Simulation summary

orthorhombic SnGeO4 [Cmmm, #65], +2.4% uniaxial strain along [010] by PBE+D3 => calculated smallest valence-to-conduction band gap at the same k-point 0.320 eV
trigonal Si6GeC5 [P31m, #157], +2% biaxial strain in the (0001) plane by GGA-PBE => calculated smallest valence-to-conduction band gap at the same k-point 1.829 eV
monoclinic MgSn3Zn2O6 [Pm, #6], -1% biaxial strain in the (001) plane by revPBE+D3(BJ) => calculated smallest valence-to-conduction band gap at the same k-point 1.436 eV
cubic ThPdSn [F-43m, #216] by GGA-PBEsol => calculated smallest valence-to-conduction band gap at the same k-point 0.426 eV
trigonal HfSnS4 [P-3m1, #164], +2.4% biaxial strain in the (0001) plane by PBE0 => calculated smallest valence-to-conduction band gap at the same k-point 3.220 eV
wurtzite InP [P6_3mc, #186] by r2SCAN meta-GGA => calculated smallest valence-to-conduction band gap at the same k-point 1.107 eV; vs experiment: InP (P63mc): band gap 1.42 eV (nanostructure, 300 K, photoluminescence)
orthorhombic GaAl2N3 [Immm, #71], +0.8% uniaxial strain along [100] by PBEsol+D3(BJ) => calculated smallest valence-to-conduction band gap at the same k-point 2.793 eV; vs experiment: GaAl2N3 (alloy, P63mc): band gap 4.87 eV (film, optical transmittance and reflectance)
orthorhombic perovskite KNbO3, +2.25% shear strain between [100] and [010] by PBE0 => calculated smallest valence-to-conduction band gap at the same k-point 4.956 eV
cubic K2AgLuCl6 [Fm-3m, #225] by HSE06 hybrid DFT => calculated smallest valence-to-conduction band gap at the same k-point 5.528 eV
AlBAs2 [P-4m2] by r2SCAN meta-GGA => calculated smallest valence-to-conduction band gap at the same k-point 1.030 eV
skutterudite CeRu4P12, at 4 GPa by DFT-LDA (remark: doubtful: the gap is so narrow that the bands may be crossed or inverted) => calculated smallest valence-to-conduction band gap at the same k-point 0.170 eV; vs experiment: CeRu4P12 (filled skutterudite, Im-3) at ambient pressure: band gap 0.08 eV (NMR)
rhombohedral InGa2AlO6 [R3, #146], -3% uniaxial strain along [1-100] by PBE+D4 => calculated smallest valence-to-conduction band gap at the same k-point 2.555 eV
orthorhombic CdHgZnSe3 [Imm2, #44], -2.25% uniaxial strain along [100], other dimensions held by GGA-PBEsol (remark: doubtful: the gap is so narrow that the bands may be crossed or inverted) => calculated smallest valence-to-conduction band gap at the same k-point 0.082 eV
GaBiO4 [P3121] by HSE06@PBE => calculated smallest valence-to-conduction band gap at the same k-point 2.408 eV
monoclinic ZrCl4 [P2/c, #13] by optB88-vdW => calculated smallest valence-to-conduction band gap at the same k-point 3.431 eV
rhombohedral AlGa3O6 [R3, #146] by r2SCAN meta-GGA => calculated smallest valence-to-conduction band gap at the same k-point 3.911 eV; vs experiment: Al0.5Ga1.5O3 (alloy, monoclinic beta, C2/m): band gap 5.15 eV (film, XPS energy loss onset)
α-GeTe [R3m, #160], +2.25% biaxial strain in the (0001) plane, other dimensions held by GGA-PBE => calculated smallest valence-to-conduction band gap at the same k-point 0.814 eV
Hf6S10TeSe, 2D sheet by HSE06 hybrid DFT => calculated smallest valence-to-conduction band gap at the same k-point 1.395 eV
monoclinic Cd5HgS6 [Cm, #8], +0.5% biaxial strain in the (001) plane by AM05 => calculated smallest valence-to-conduction band gap at the same k-point 0.936 eV
InScO3 [P63/mmc] by PW91 => calculated smallest valence-to-conduction band gap at the same k-point 2.402 eV
rhombohedral Na2Nb2O3Se3 [R3, #146], on the lattice of Na2Nb2O3S3 by r2SCAN+D3(BJ) => calculated smallest valence-to-conduction band gap at the same k-point 0.838 eV
rhombohedral SbI3, +1% biaxial strain in the (0001) plane, other dimensions held by HSE06@PBE => calculated smallest valence-to-conduction band gap at the same k-point 2.580 eV; vs experiment: unstrained SbI3 (R-3): band gap 2.2 eV
Mg3Al2N4 [C2/c], -1.2% uniaxial strain along [100] by r2SCAN0 => calculated smallest valence-to-conduction band gap at the same k-point 5.290 eV
CaMgCl4 [C2/m] by r2SCAN0 => calculated smallest valence-to-conduction band gap at the same k-point 7.615 eV